tetragonal TiCo5Al4 intermetallic (space group No. 123), +2% [110] uniaxial strain
functional: DFT (PBEsol)
a-axis lattice constant: 2.903 Å
lattice constant c: 13.97 Å
density: 6.355 g/cm³
average nearest-neighbor distance ⟨dNN⟩: 2.456 Å
smallest first-neighbour distance of aluminum: 2.447 Å
longest center-to-vertex distance in the Al coordination polyhedron: 2.903 Å

Ni2CuSb (space group P4/mmm)
functional: DFT (PBEsol)
theoretical bandgap energy: 0.00 eV

triclinic C6H5IN2 (space group No. 2)
functional: rVV10
polycrystalline shear modulus in the Voigt-Reuss-Hill approximation: 3.92 GPa
aggregate Young's modulus Y (VRH): 10.24 GPa
Poisson's ratio from the Hill-averaged bulk and shear moduli: 0.305

cubic PdSe2
functional: r2SCAN meta-GGA
volume: 20.2 Å3/atom
observed: PdSe2 (Pbca): volume 21.20 Å³/atom (diffraction)

monoclinic CdMnS2 (cadmium manganese sulfide) (space group No. 8)
functional: DFT-LDA
highest spin moment of any atom: 4.061 μB

rhombohedral NaLi2WF6 (sodium lithium tungsten fluoride) (space group No. 148)
functional: r2SCAN meta-GGA
remark: doubtful: a missing or small moment may come from starting with too little spin, or none
ΔHf: -2.56 eV atom⁻¹

Sc3Ni2Hg (space group P4/mmm)
functional: DFT (PBEsol)
wavenumber of the lowest-lying optical phonon at the Brillouin zone centre (negative if imaginary): 68.49 cm-1

monoclinic Pb2Sn2S3Te (space group No. 8)
functional: DFT-LDA
absorption edge at α = 10 μm⁻¹: 0.864 eV
reflectivity at 589 nm: 59.51 %
n at 589 nm: 5.282
Im(ñ) at 589 nm: 3.566
n at 193 nm: 1.073
Im(ñ) at 193 nm: 1.735

CdO (space group Fm-3m), +2% biaxial strain in the (001) plane, other dimensions held
functional: r2SCAN meta-GGA
average nearest-neighbor distance ⟨dNN⟩: 2.362 Å
smallest first-neighbour distance of cadmium: 2.362 Å
longest center-to-vertex distance in the Cd coordination polyhedron: 2.409 Å

orthorhombic BaSnS3 (barium tin sulfide) (space group No. 63)
functional: r2SCAN meta-GGA
density: 4.712 g/cm³
average nearest-neighbor distance ⟨dNN⟩: 2.702 Å
a-axis lattice constant: 3.885 Å
b-axis lattice constant: 13.13 Å
lattice constant c: 9.734 Å
Ba-site bond length averaged over the 8 nearest neighbours: 3.204 Å
observed: BaSnS3 (monoclinic): density 4.14 g/cm³ (experimental)

tetragonal WRhNi2 intermetallic (space group No. 139), -1.5% isotropic strain within the (100) plane
functional: MACE-MPA-0 (machine-learned potential)
E(ε) − E(0): 6.918 meV atom⁻¹
mean biaxial stress (tension positive): -5.899 GPa

tetragonal Cd2SiO4 (space group No. 139)
functional: TM
ΔHf: -1.77 eV atom⁻¹

tetragonal AuCu4 intermetallic (space group No. 139)
functional: DFT (PBEsol)
C33: 174.5 GPa
C44: 81.30 GPa
Poisson's ratio from the Hill-averaged bulk and shear moduli: 0.364
aggregate compressional wave velocity VP: 4.431 km/s
polycrystalline shear wave velocity: 2.049 km/s
θD^el: 295.6 K

BeSnPSb (space group Cc)
functional: HSE06 hybrid DFT
theoretical bandgap energy: 0.65 eV

orthorhombic AgSnTlS3 (silver tin thallium sulfide) (space group No. 63), -0.8% isotropic strain within the (001) plane
functional: r2SCAN meta-GGA
median optical transition energy E_med: 3.611 eV
E(ε) − E(0): 0.597 meV atom⁻¹
mean biaxial stress (tension positive): -0.454 GPa

C14 TiCr2, -1% isotropic strain within the (0001) plane
functional: MS1
theoretical bandgap energy: 0.00 eV

orthorhombic InSeCl (space group No. 59), in the ScSeCl lattice
functional: r2SCAN meta-GGA
theoretical smallest direct gap: 1.157 eV

rhombohedral AuCN (space group No. 160)
functional: r2SCAN+D3(BJ)
density: 6.844 g/cm³
average nearest-neighbor distance ⟨dNN⟩: 1.414 Å
lattice constant c: 5.062 Å
Au-site bond length averaged over the 2 nearest neighbours: 1.949 Å
observed: AuCN (P6mm): density 7.12 g/cm³ (298 K)

TaRuCu3Pt (space group Cm), Cm order with 33% unlike pairs
functional: r2SCAN meta-GGA
ΔHf: -0.06 eV atom⁻¹

rhombohedral MgCdSSe (space group No. 160), -1.5% [0001] uniaxial strain
functional: DD-r2SCANH
theoretical bandgap energy: 2.94 eV

trigonal CrSCl (space group No. 156)
functional: SCAN0
theoretical bandgap energy: 4.13 eV

CoNi5 (space group P2/m), +1.5% biaxial strain in the (100) plane
functional: DFT (PBEsol)
a-axis lattice constant: 4.200 Å
b-axis lattice constant: 2.477 Å
lattice constant c: 6.093 Å
density: 9.233 g/cm³
average nearest-neighbor distance ⟨dNN⟩: 2.435 Å
smallest first-neighbour distance of cobalt: 2.438 Å

tetragonal Zr4WGe3 (zirconium tungsten germanide) (space group No. 140)
functional: HSE06 hybrid DFT
ΔHf: -0.75 eV atom⁻¹

rhombohedral CdCN2 (space group No. 166), -2.4% isotropic strain within the (0001) plane
functional: DFT (PBEsol)
remark: doubtful
directionally averaged hole effective mass (harmonic mean): 0.800 m0